Simulation summary

Crystal & Space group & Case & Method & Result & experiment \\
\hline
InAlAsSb & P3m1 & (11-20) surface, 6.5 Å film & DFT (LDA) & EA 4.47 eV & - \\
LiLaBi2 & P4/nmm, no. 129 & - & DFT-PBEsol & formation energy per atom -0.79 eV per atom & - \\
zinc-blende SnC & F-43m & - & HSE06@PBE & computed E_g (direct) 1.349 eV & - \\
(100)-oriented WGe2 surface & I4/mmm, no. 139 & 5.0 Å thick film & DFT-PBEsol & workfunction 4.78 eV & - \\
SrCaCd4P4 & C2/m & - & DFT-r2SCAN & a-axis lattice constant 16.19 angstrom; cell parameter along the b axis 4.326 angstrom; cell length c 7.484 angstrom & - \\
In2AlAs2Sb & Imm2 & (100) surface, 4.4 Å film & SCAN & EA 3.74 eV & - \\
NiP2O6 & C2/c, no. 15 & - & DFT-PBEsol & highest spin moment of any atom 1.652 μ_B & - \\
(111)-oriented fluorite-type Al2Cu surface & - & 16.5 Å thick film & DFT-r2SCAN & DOS within ~0.2 eV of E_F 0.405 states/eV per atom & - \\
3R-WS2 & - & 2D form, N = 5 layers & PET-MAD-S 1.6+D3(BJ) (machine-learned potential) & cleavage energy E_cl 0.56 J/m^2 & - \\
Li4Zn4As3P & P-43m, no. 215 & neutral lithium-on-zinc antisite defect (Li_Zn), supercell of 24 atoms & DFT-PBEsol & mean outward relaxation of the nearest neighbours around the defect 0.017 angstrom; maximum host-atom displacement 0.048 angstrom & - \\
NiCu2Al & F-43m, no. 216 & - & EAM (force field) & lowest Γ-point phonon frequency excluding acoustic modes (imaginary reported as negative) 168.9 cm⁻¹ & - \\
NbSe2 & P63/mmc, no. 194 & 2D form, 1 ML & rev-vdW-DF2 & workfunction 5.08 eV & - \\
(11-20)-oriented HfSe surface & P-6m2, no. 187 & 3.5 Å thick film & DFT-r2SCAN & DOS within ~0.2 eV of E_F 1.154 states/eV per atom & - \\
(11-20)-oriented KNbS2 surface & P63/mmc, no. 194 & 8.5 Å thick film & DFT-PBEsol & ⟨d_NN⟩ 2.576 angstrom; film thickness t from the outermost nuclear positions 8.240 angstrom; shortest interatomic distance d_min 2.370 angstrom & - \\
(110)-oriented tetragonal SiS2 surface & - & 17.1 Å thick film & DFT-PBEsol & computed energy gap 2.40 eV & - \\
coloradoite (HgTe) & - & - & DFT-PBE & volume 37.4 A^3/atom & volume 34.01 Å³/atom (diffraction) \\